Computed values

Sr₅La₇Cu₁₂O₃₆ [C2, no. 5], compare: mixture by PBEsol → V_0 (PBEsol) 11.14 Å^3/atom, PBEsol formation energy -1.833 eV atom⁻¹
Zr2RePd [Fm-3m], compare: structure by PBEsol → V_0 (PBEsol) 17.66 Å^3/atom, PBEsol formation energy -0.465 eV atom⁻¹
Er₃Pt₂ [P-3m1, no. 164], compare: mixture by PBEsol (remark: 4f levels left out) → V_0 (PBEsol) 23.06 Å^3/atom, PBEsol formation energy -1.057 eV atom⁻¹
CsCl-type ruthenium monosilicide, compare: structure by PBEsol → V_0 (PBEsol) 12.32 Å^3/atom, PBEsol formation energy -0.716 eV atom⁻¹ [lab value: RuSi (phase not stated): formation enthalpy -15.9 kcal/mol (298 K)]
Heusler Cu2ZrAl [Fm-3m], compare: elements by PBEsol → V_0 (PBEsol) 14.69 Å^3/atom, PBEsol formation energy -0.377 eV atom⁻¹
LaCo₄B₄ [P4₂/n, no. 86], compare: mixture by PBEsol → V_0 (PBEsol) 10.35 Å^3/atom, PBEsol formation energy -0.496 eV atom⁻¹
Mo₃Ge₄Si₂ [Pnma, no. 62], compare: mixture by PBEsol → V_0 (PBEsol) 14.94 Å^3/atom, PBEsol formation energy -0.358 eV atom⁻¹
Mo₂MnB₄ [Immm, no. 71], compare: mixture by PBEsol → V_0 (PBEsol) 9.06 Å^3/atom, PBEsol formation energy -0.386 eV atom⁻¹, PBEsol max. site moment 1.89 μ_B
Dy₆Ni₁₆Si₇ [Fm-3m, no. 225], compare: mixture by PBEsol (remark: 4f levels left out) → V_0 (PBEsol) 13.49 Å^3/atom, PBEsol formation energy -0.737 eV atom⁻¹
K₃Bi₄Te₈ [P-3m1, no. 164], compare: mixture by PBEsol → V_0 (PBEsol) 35.38 Å^3/atom, PBEsol formation energy -0.475 eV atom⁻¹
Sr2Al2O5 [Ima2], compare: mixture by PBEsol → V_0 (PBEsol) 12.34 Å^3/atom, PBEsol formation energy -3.016 eV atom⁻¹
BeInF₃ [Pnma, no. 62], compare: mixture by PBEsol → V_0 (PBEsol) 15.16 Å^3/atom, PBEsol formation energy -2.592 eV atom⁻¹
Bi₂GeTe₄ [R-3m, no. 166], compare: mixture by PBEsol → V_0 (PBEsol) 31.33 Å^3/atom, PBEsol formation energy -0.181 eV atom⁻¹ [lab value: volume 29.61 Å³/atom (diffraction), formation enthalpy -114 kJ/mol]
Hf₅GaGe₃ [P6₃/mcm, no. 193], compare: mixture by PBEsol → V_0 (PBEsol) 17.90 Å^3/atom, PBEsol formation energy -0.702 eV atom⁻¹
Hf₂Ti₅Al₁₃ [Pmmm, no. 47], compare: mixture by PBEsol → V_0 (PBEsol) 16.11 Å^3/atom, PBEsol formation energy -0.422 eV atom⁻¹
tetragonal PdBi₂, compare: structure by PBEsol → V_0 (PBEsol) 24.10 Å^3/atom, PBEsol formation energy -0.237 eV atom⁻¹ [lab value: volume 24.46 Å³/atom (diffraction)]